Simulation summary

Mg3P2 [P-3m1, #164] by PBEsol+D3 → calculated bandgap 1.1 eV; vs observed: Mg3P2 (Ia-3): band gap 1.6 eV (approximate value)
Li4Zn4Sb3P [P-43m] by GGA-PBEsol → density 4.891 g/cm3, mean nearest-neighbour (NN) spacing 2.574 Å, unit-cell parameter a 6.151 Å, average bond length from P to its 8 closest atoms 2.536 Å, average bond length from Sb to its 8 closest atoms 2.709 Å
VSnSe4 [P2/m] by r2SCAN+rVV10 → density of states N(E) averaged over approximately E_F ± 0.4 eV 0.523 states/eV per atom, spin polarisation near the Fermi level 58.02 %, largest on-site spin moment 1.476 Bohr magnetons
(010) NbTaAsP surface [Imm2, #44], 5.1-Å-thick slab by r²SCAN → work function 4.5 eV
(10-10) dhcp K surface [P6_3/mmc, #194], 8.2-Å-thick slab by GGA-PBE → density of states N(E) averaged over approximately E_F ± 0.2 eV 0.917 states/eV per atom
ordered Si2.5Ge1.5C [I-4m2, #119] by GGA-PBE → unit-cell parameter a 3.571 Å, lattice constant c 25.98 Å, density 3.833 g/cm3, mean nearest-neighbour (NN) spacing 2.155 Å, shortest interatomic distance 2.039 Å
Hf2S [P63/mmc], neutral S interstitial, 24-atom cell by GGA-PBE (remark: doubtful: the average over energy may be far from the value at the Fermi level itself, and can even change the other way) → density of states N(E) averaged over approximately E_F ± 0.4 eV 0.479 states/eV per atom
epsilon-InSe [P-6m2], sheet, 1 layer by DFT-LDA → ionisation energy 6.2 eV
SnGeSi [P3m1], (11-20) surface, 4.2 Å film, hydrogen-capped by vdW-DF-cx → electron affinity (EA) 2.9 eV
MoSeTe [P6_3mc, #186], point defect Cl_Se, +1% (0001) epitaxial strain, dopant fraction 1/8 by SevenNet-l3i5+D3(BJ) (machine-learned potential) → ΔE_sub 0.2 eV
(001) NbLiO3 surface [C2/c, #15], 19.6-Å-thick slab by HSEsol → calculated bandgap 4.1 eV; vs observed: bulk NbLiO3 (R3c): optical gap 3.83 eV (optical absorption)
ZrAl3-type TlPd3 [I4/mmm, #139], neutral point defect V_Pd (site 1 of 3), supercell of 32 atoms, under palladium-rich conditions by r2SCAN+D3(BJ)-ATM (remark: doubtful: it includes the strain energy of another functional's geometry) → formation energy 1.1 eV
(110) MgO surface, 9.0-Å-thick slab by GGA-PBE → ionisation energy 4.7 eV; vs observed: MgO (Fm-3m): ionisation energy 6.7 eV (MIES)
GeAsSe [Pnna, #52], 2D sheet, thickness of 2 layers by PBEsol+D3(BJ) (remark: doubtful) → hole effective mass m_h* harmonically averaged over directions 2.115 m_0
delafossite CoPtO2, point defect Ag_Co, 1-in-7 replacement by WC → density of states N(E) averaged over approximately E_F ± 0.4 eV 0.441 states/eV per atom, spin polarisation near the Fermi level -7.07 %, total magnetic moment per cell 1.661 Bohr magnetons, largest on-site spin moment 0.434 Bohr magnetons
TiMoNi4 [F-43m], neutral Mo-on-Ti antisite, 24-atom cell by GGA-PBEsol → density of states N(E) averaged over approximately E_F ± 0.4 eV 1.390 states/eV per atom, spin polarisation near the Fermi level -0.78 %, largest on-site spin moment 0.167 Bohr magnetons
PdCo2Mn [P4mm, #99] by GGA-PBE → total magnetic moment per atom 1.8 μ_B/atom
rocksalt TiC, neutral point defect V_Ti, periodic cell with 32 atoms by r²SCAN → average nearest-neighbor outward relaxation at the defect site 0.066 Å, largest atomic shift in the host crystal 0.066 Å
(010) ScYO3 surface [P2_1/m, #11], 5.6-Å-thick slab by WC → electron affinity (EA) 0.8 eV
Cd2ZnTe3 [P3m1], (11-20) surface, 9.2 Å film by GGA-PBE → γ_surf 0.2 J m-2
In3Al5GaN9 [P3], far pair by PET-OMat-S (machine-learned potential) → defect–defect interaction energy (negative if attractive) 0.011 eV
(100) D022 Al3Ti surface [I4/mmm, #139], 7.6-Å-thick slab by GGA-PBEsol → mean nearest-neighbour (NN) spacing 2.696 Å, slab thickness d between the centres of the outermost atoms 5.813 Å, shortest interatomic distance 2.682 Å
ZrWC2 [P-6m2], (11-20) surface, 9.1 Å film by GGA-PBEsol → γ_surf 2.7 J m-2
Ga2AlSbAs2 [Cm] by GGA-PBEsol (remark: doubtful: the gap is so narrow that the bands may be inverted) → hole effective mass m_h* harmonically averaged over directions 0.074 m_0
(010) MoWGe2Si2 surface [Cm, #8], 8.2-Å-thick slab by GGA-PBE → γ_surf 2.2 J m-2
CuI [P3m1, #156], 2D sheet, 1-layer by HSE → calculated bandgap 3.3 eV; vs observed: bulk CuI (sphalerite, F-43m): band gap 3.06 eV (298 K)
Sn2TiZrS8 [P2, #3] by MACE-MPA-0+D3(BJ) (machine-learned potential) → lowest optical-branch frequency at the BZ center (negative for an imaginary mode) 52.62 cm^-1
(100) ordered InAs0.4Sb0.6 surface [I-4m2, #119], 9.2-Å-thick slab by GGA-PBE → mean nearest-neighbour (NN) spacing 2.749 Å, slab thickness d between the centres of the outermost atoms 7.896 Å, shortest interatomic distance 2.650 Å
ZrHfSc4O10 [Amm2, #38] by GGA-PBE → ΔE_f -3.5 eV atom⁻¹
Ag3TlSe2 [C2/m, #12] by MACE-MPA-0 (machine-learned potential) → modulus of rigidity (Hill average) 8.70 GPa, Hill-averaged Young's modulus 23.88 GPa, highest phonon frequency at q = 0 for the cell used in the calculation 160.5 cm^-1, Poisson's ratio (Voigt–Reuss–Hill average) 0.373, longitudinal sound speed in the polycrystalline material 2.371 km s⁻¹, speed of sound (shear waves, polycrystal) 1.068 km s⁻¹
PbSnSeS [C2] by PET-OMAD-S (machine-learned potential) → highest phonon frequency at q = 0 for the cell used in the calculation 194.9 cm^-1
NbTaY2O7N [P1, #1], middle one of the dopant pairs by r²SCAN → total magnetic moment per cell 2 Bohr magnetons, largest on-site spin moment 1.254 Bohr magnetons